Computed values

CuSiO3·H2O (R-3) | r2SCAN+D3 (remark: in its own antiferromagnetic order) | net moment: 0.00 μB per atom
orthoferrite YFO | r2SCANh (remark: in its own antiferromagnetic order) | net moment: 0.00 μB per atom
platinum | BLYP | net moment: 0.00 μB per atom
beta-iron monoboride (Pnma) | vdW-DF2 | net moment: 0.60 μB per atom [experiment: saturation moment per atom 0.56 μB (FeB type, bulk magnetic measurements)]
GaNb4S8 (F-43m) | rev-vdW-DF2 | net moment: 0.00 μB per atom
D022 VNi3 (I4/mmm) | revTPSS | net moment: 0.00 μB per atom
Ru2USi2 (I4/mmm) | optB88-vdW (remark: in its own antiferromagnetic order) | net moment: 0.00 μB per atom
manganese(II) aluminate spinel | rVV10 (remark: in its own antiferromagnetic order) | net moment: 0.00 μB per atom
CaCu5-type lanthanum pentanickel (P6/mmm) | PBE+D3 | net moment: 0.23 μB per atom
Sn3Y5 (P63/mcm) | PBE+D3 | net moment: 0.00 μB per atom
cobalt monophosphide (Pnma) | revTPSS | net moment: 0.00 μB per atom
GaY (Cmcm) | PBE+D3 | net moment: 0.00 μB per atom
CoSc2 (I4/mcm) | RPBE | net moment: 0.00 μB per atom
scheelite-type lithium gadolinium tetrafluoride | rVV10 | net moment: 1.17 μB per atom
Heusler MnCo2Ge | HSEsol | net moment: 1.33 μB per atom [experiment: saturation moment per atom 1.278 μB (saturation magnetisation)]
CsCl-type PdLu | LDA | net moment: 0.00 μB per atom